First-principles data

With GGA-PBEsol, we obtain for lacunar spinel Mo₄GaSe₈ a net moment of 0.06 μB/atom.

With GGA-PBE, we obtain for Mg₃Cu₅O₈ (magnesium copper oxide) (space group Pm, monoclinic) an energy of formation of -1.19 eV/atom.

Calculations on ZnV2O6 (space group C2) (+2.25% biaxial strain in the (001) plane, other dimensions held) with GGA-PBEsol yield a mean distance to the nearest neighbour of 1.741 Å and a shortest distance from Zn to its first shell of neighbours of 1.920 Å.

Calculations on B27 iron monoboride (+2% biaxial strain in the (001) plane) with GGA-PBE yield a lattice constant a of 5.521 Å, a lattice constant b of 3.004 Å, a lattice constant c of 3.938 Å, a density of 6.778 g/cm³, a mean distance to the nearest neighbour of 1.966 Å and a shortest distance from B to its first shell of neighbours of 1.808 Å. Experiment gives FeB (Pnma) a = 5.51, b = 2.95, c = 4.06 Å (powder, room-temperature XRD, on the paper's own axes). Experiment gives unstrained FeB (Pnma) a density of 6.75 g/cm³.

With GGA-PBEsol, we obtain for a sheet of MoSeTe (remark: doubtful) an electron affinity of 3.43 eV.

Calculations on the Y-Co compound YCo₅ (space group P6/mmm, hexagonal) with GGA-PBEsol yield a lattice constant a of 4.834 Å, a lattice constant c of 3.894 Å, a density of 8.083 g/cm³ and a mean distance to the nearest neighbour of 2.461 Å. In experiments on it, a = 4.914, c = 3.982 Å (diffraction) and the density is 7.69 g/cm³ (approximate).

With WC, we obtain for Al₂PAs (space group R3m, rhombohedral) a hole mass (harmonic mean over directions) of 0.277 m_e.

Calculations on AlIn₃As₄ (aluminum indium arsenide) (space group P-43m, cubic) with PET-OMat-S (machine-learned potential) yield a lowest optical phonon at the zone centre (negative if imaginary) of 50.62 cm⁻¹.

Calculations on Ti₃Mo₃C₂N₄ (space group P3m1, trigonal) with PET-MAD-S 1.6 (machine-learned potential) (remark: without LO-TO splitting) yield a top optical phonon of 625 cm-1.

Calculations on Sn₂CO₂ (space group I-4m2, tetragonal) with DFT-LDA (remark: doubtful: it includes the strain energy of another functional's geometry) yield an energy of formation of -0.55 eV/atom.

Calculations on the W-Ru-Ir-Pt compound WRuIrPt (space group Pmm2, orthorhombic) with MACE-MPA-0 (machine-learned potential) yield a volume of 14.8 Å³/atom.

With DFT-LDA, we obtain for In2GaSb3 (space group P3m1) a density of states within about 0.2 eV of the Fermi level of 0.046 states/eV per atom.

With r²SCAN, we obtain for gallium(III) oxide (Ga₂O₃) (space group R3m, rhombohedral) (on the lattice of Al2O3) a lowest optical phonon at the zone centre (negative if imaginary) of 144.7 cm⁻¹.

Calculations on a two-dimensional crystal of rubidium iodide (RbI) with DFT-LDA yield a lowest optical phonon at the zone centre (negative if imaginary) of 19.38 cm⁻¹.

With DFT-LDA, we obtain for GeSi₂ (space group P-3m1, trigonal) a computed smallest direct gap of 1.316 eV.

With GW (G0W0 from PBE), we obtain for rock-salt CaSe (space group Fm-3m) a computed band gap of 3.70 eV. When CaSe (Fm-3m) is measured, the band gap is 3.85 eV (NaCl type, single crystal, 2 K, indirect, X conduction band to Gamma valence band).

With vdW-DF-cx, we obtain for GeSi2O6 (space group C222) (on the lattice of SnSi2O6) (remark: doubtful) a hole mass (harmonic mean over directions) of 3.422 m_e.

Calculations on Cd₇SSe₂Te₄ (space group Cm, monoclinic) (+1.6% biaxial strain in the (001) plane) with Stillinger-Weber (force field) yield an energy relative to the unstrained cell of 3.638 meV/atom and a mean in-plane stress, positive in tension of 1.178 GPa.

With GFN1-xTB (tight binding), we obtain for Ga₂AlPAs₂ (space group Imm2, orthorhombic) an elastic Debye temperature of 325.0 K.

Calculations on ZrSn₃S₈ (zirconium tin sulfide) (space group R-3m, rhombohedral) (-0.75% biaxial strain in the (0001) plane) with GGA-PBEsol yield a mean electron mass of 0.46 m_e.

Calculations on Pb₂SnTiO₆ (lead tin titanium oxide) (space group P4mm, tetragonal) (-4.5% biaxial strain in the (001) plane, other dimensions held) with GGA-PBE yield an energy relative to the unstrained cell of 63.50 meV/atom and a mean in-plane stress, positive in tension of -17.91 GPa.

Calculations on LaCo₄B (lanthanum cobalt boride) (space group P6/mmm, hexagonal) with GGA-PBE yield a largest spin moment on one atom of 1.640 μB.

With MACE-MPA-0 (machine-learned potential), we obtain for PbSnSTe (space group Pmm2) (+3% biaxial strain in the (001) plane, other dimensions held) an energy relative to the unstrained cell of 13.84 meV/atom and a mean in-plane stress, positive in tension of 2.178 GPa.

Calculations on MnP-type PtGe (space group Pnma) (-0.8% biaxial strain in the (001) plane) with DFT-LDA yield a density of states within about 0.2 eV of the Fermi level of 0.265 states/eV per atom.

With PET-MAD-S 1.6 (machine-learned potential), we obtain for NaAgBr2 (space group P3m1) a shear modulus (Hill average) of 12.06 GPa, a Young's modulus (Hill average) of 32.07 GPa, an elastic constant C11 of 48.26 GPa, an elastic constant C12 of 22.75 GPa, an elastic constant C13 of 24.55 GPa and an elastic constant C33 of 42.66 GPa.

Calculations on Ga₅Al₃N₈ (gallium aluminum nitride) (space group P3m1, trigonal) with GGA-PBE yield an energy of formation of -0.81 eV/atom.

With DFT-LDA, we obtain for cubic CaMoO₃ (at 2 GPa) (remark: doubtful) a density of states within about 0.2 eV of the Fermi level of 0.325 states/eV per atom.

With rev-vdW-DF2, we obtain for NbMoSe3S (space group P3m1) (+3% biaxial strain in the (0001) plane) a computed band gap of 0.00 eV.

Calculations on WSnS₂Se₂ (space group P-6m2, hexagonal) with SCAN yield a density of states within about 0.2 eV of the Fermi level of 0.290 states/eV per atom.

With GW (G0W0 from PBE), we obtain for cuprite (copper(I) oxide) (+1.6% biaxial strain in the (001) plane) a computed smallest direct gap of 1.013 eV. When unstrained Cu2O (Pn-3m) is measured, the band gap is 2.17 eV (0 K, direct).

Calculations on vacancy-ordered double perovskite cesium tin(IV) chloride (space group Fm-3m, cubic) with GGA-PBE (remark: without LO-TO splitting) yield a top optical phonon of 280 cm-1. In experiments on Cs2SnCl6 (Fm-3m), the highest zone-centre phonon is 308 cm⁻¹ (vacancy-ordered double perovskite, powder, Raman spectroscopy).

With GGA-PBE, we obtain for a two-dimensional crystal of HfZrSe₄ (hafnium zirconium selenide) (+0.8% biaxial strain in its plane) an electron affinity of 5.05 eV.